Computed values

Compound & Space group & System & Method & Remark & Result & measured \\
\hline
tetragonal NaSr$_2$LaTi$_4$O$_{12}$ & P-42m, no. 111 & +0.8% biaxial strain in the (001) plane & r²SCAN+D3(BJ) & - & energy relative to the unstrained cell 1.541 meV/atom; mean in-plane stress, positive in tension 2.656 GPa & - \\
trirutile-type MgTa$_2$O$_6$ & - & +2.4% uniaxial strain along [001] & PET-MAD-S 1.6 (machine-learned potential) & - & volume 11 Å³ per atom & unstrained MgTa2O6 (P42/mnm): volume = 11.38 Å³/atom (diffraction) \\
orthorhombic Sr$_2$ScNbO$_6$ (strontium scandium niobium oxide) & Amm2, no. 38 & - & PBE & doubtful: it includes the strain energy of another functional's geometry & formation energy -3.0 eV per atom & - \\
hexagonal RhCu intermetallic & P-6m2, no. 187 & - & PW91 & - & density of states within about 0.2 eV of the Fermi level 1.406 states/eV per atom; mean Fermi velocity 2.790 10⁵ m/s; spin polarisation near the Fermi level -15.65 %; largest spin moment on one atom 0.271 μB & - \\
hexagonal W$_3$ReTe$_8$ (tungsten rhenium telluride) & P-6m2, no. 187 & at 4.5 GPa & rVV10 & doubtful & density of states within about 0.4 eV of the Fermi level 0.288 states/eV per atom & - \\
WO3 & Pbca & +2% uniaxial strain along [001] & PBE & - & lattice constant a 7.538 Å; lattice constant b 7.786 Å; lattice constant c 7.872 Å; density 6.667 g/cm³; mean distance to the nearest neighbour 1.820 Å; shortest distance from O to its first shell of neighbours 1.788 Å & unstrained WO3 (monoclinic, P21/c): density = 7.2 g/cm³ \\
hexagonal Ta$_2$NbP$_3$ (tantalum niobium phosphide) & P-6m2, no. 187 & - & PBE & - & volume 16 Å³ per atom & - \\
monoclinic GeSi$_3$C$_3$Sn & Cm, no. 8 & -0.5% biaxial strain in the (100) plane & PET-OMat-S (machine-learned potential) & - & energy relative to the unstrained cell 0.682 meV/atom; mean in-plane stress, positive in tension -1.632 GPa & - \\
L10 NiFe & - & - & r2SCAN & - & magnetic moment 1.8 μB per atom & NiFe (alloy, Fm-3m): saturation moment per atom = 1.64 μB (magnetic induction) \\
trigonal SnSi$_5$C$_6$ & P3m1, no. 156 & - & MACE-MPA-0 (machine-learned potential) & - & lowest optical phonon at the zone centre (negative if imaginary) 85.24 cm⁻¹ & - \\
rock-salt SnSe & Fm-3m & +1.6% biaxial strain in the (001) plane, other dimensions held & PBEsol & without LO-TO splitting & highest zone-center phonon 29 cm⁻¹ & - \\
tetragonal ordered Ga$_{0.5}$Al$_{0.5}$P & P-4m2, no. 115 & +1.2% biaxial strain in the (110) plane & PBEsol & - & static dielectric constant 12 & - \\